Calculated properties

LDA run on 1T-NbTe2 (space group P-3m1), -3% biaxial strain in the (0001) plane finished: calculated band gap = 0.00 eV [experimental value: unstrained NbTe2 (phase not stated): band gap 0 eV (metallic, no gap)]
PBEsol run on tetragonal YTaSe4 (space group P-4m2) finished: calculated band gap = 0.00 eV
PBE run on AlCu (space group Pm-3m) finished: volume per atom = 13.5 Å³ per atom [experimental value: AlCu (C2/m): volume 14.03 Å³/atom (diffraction)]
r²SCAN+D3(BJ) run on trigonal LaInTe3 (space group P3m1) finished: lowest zone-centre optic mode frequency (negative when imaginary) = 24.37 cm-1
PW91 run on trigonal ScIn2N3 (space group P3m1) finished: calculated direct gap Eg,dir = 0.798 eV
PBEsol run on W2MoO9 (space group P-3m1), +2.4% biaxial strain in the (11-20) plane, other dimensions held finished: strain energy = 23.02 meV atom⁻¹, average in-plane normal stress (+ tensile, − compressive) = 10.98 GPa
PBE+U+D3(BJ) run on β-Cu2P2O7, +1% biaxial strain in the (100) plane, other dimensions held (remark: not the ground state) finished: calculated band gap = 1.60 eV
rev-vdW-DF2 run on RuRh (space group P2/m), +2.25% biaxial strain in the (010) plane, other dimensions held (remark: doubtful: it includes the strain energy of another functional's geometry) finished: strain energy = 45.35 meV atom⁻¹
GW (G0W0@PBE) run on MgO (space group Fm-3m), +1.6% biaxial strain in the (001) plane finished: calculated direct gap Eg,dir = 6.920 eV [experimental value: unstrained MgO (rock-salt, Fm-3m): band gap 7.8 eV (approximate)]
optB88-vdW run on Mo2Te3S, atomically thin sheet, +2.4% biaxial strain in its plane finished: strain energy = 14.05 meV atom⁻¹, mean in-plane 2D stress (positive = tensile) = 2.541 N/m
LAK run on triclinic Ba2LaRuO6 (space group P-1), +2% uniaxial strain along [100] finished: magnetic moment per atom = 0.30 μ_B/atom
mBJ run on monoclinic SnPtS4 (space group P2/m) finished: calculated direct gap Eg,dir = 1.583 eV
PBEsol run on cubic YGa3 (space group Pm-3m) finished: mass per unit volume = 6.639 g/cm^3, nearest-neighbor distance averaged over all atoms = 2.976 angstrom, cell parameter a = 4.209 angstrom, ⟨d⟩ from the Y site to its 12 NNs = 2.976 angstrom
PBE run on θ-Al2O3 (space group C2/m), +1% uniaxial strain along [010] finished: lowest zone-centre optic mode frequency (negative when imaginary) = 191.8 cm-1
PBE run on orthorhombic Sn2C (space group Imma) finished: volume per atom = 21.8 Å³ per atom
PBE run on cubic SiIn (space group F-43m) finished: volume per atom = 28.4 Å³ per atom
HSEsol run on ScGaP2O8 (space group P-4), +1% biaxial strain in the (001) plane finished: calculated direct gap Eg,dir = 6.803 eV
PBE run on hexagonal Li2InGaO4 (space group P-6m2) finished: ΔEf = -1.66 eV per atom
PBEsol run on hexagonal Ni3Sb (space group P6_3/mmc) (remark: without LO-TO splitting) finished: highest phonon wavenumber at q = 0 (without LO–TO splitting) = 266 cm-1
HSE06 run on tetragonal Mg2CdZnO4 (space group P4mm) finished: calculated band gap = 2.19 eV
MACE-MPA-0 (machine-learned potential) run on Cr2GaC MAX phase, +1.5% uniaxial strain along [1-100] finished: volume per atom = 11.3 Å³ per atom
r2SCAN run on SnPbCd2Zn4Te8 (space group Pm), +2.4% biaxial strain in the (010) plane finished: maximum first-shell bond length around tellurium = 3.020 angstrom, out-of-plane strain normal to (010) = -1.658 %
PBE run on cubic LuHgSn (space group F-43m), on the lattice of LuAuSn finished: calculated band gap = 0.00 eV
GLLB-SC run on Cd3SSe2 (space group R3), +2% biaxial strain in the (0001) plane finished: electron effective mass m* = 0.12 mₑ
PBE run on monoclinic In5NAs4 (space group Cm) finished: calculated band gap = 0.00 eV
LDA run on YSeH (space group P-6m2), +1.5% biaxial strain in the (0001) plane finished: calculated band gap = 1.15 eV
PET-OMat-S (machine-learned potential) run on trigonal MnRu2Co (space group P3m1) (remark: without LO-TO splitting) finished: highest phonon wavenumber at q = 0 (without LO–TO splitting) = 281 cm-1
PBE run on YbScSi2 (space group Amm2) (remark: doubtful) finished: near-Fermi-level density of states (DOS, window half-width ≈ 0.2 eV) = 0.590 states/eV per atom, average electron speed at the Fermi level = 3.427 10⁵ m/s
r²SCAN+rVV10 run on tetragonal TaPtGe (space group P4/nmm) finished: volume per atom = 16.9 Å³ per atom
r2SCAN run on SnGeBi4Te8, atomically thin sheet (remark: doubtful) finished: EA = 4.91 eV
LDA run on NaCl-type GaAs finished: near-Fermi-level density of states (DOS, window half-width ≈ 0.2 eV) = 0.582 states/eV per atom, average electron speed at the Fermi level = 9.329 10⁵ m/s
PBEsol run on In3AlP4 (space group Cm) finished: electron effective mass m* = 0.09 mₑ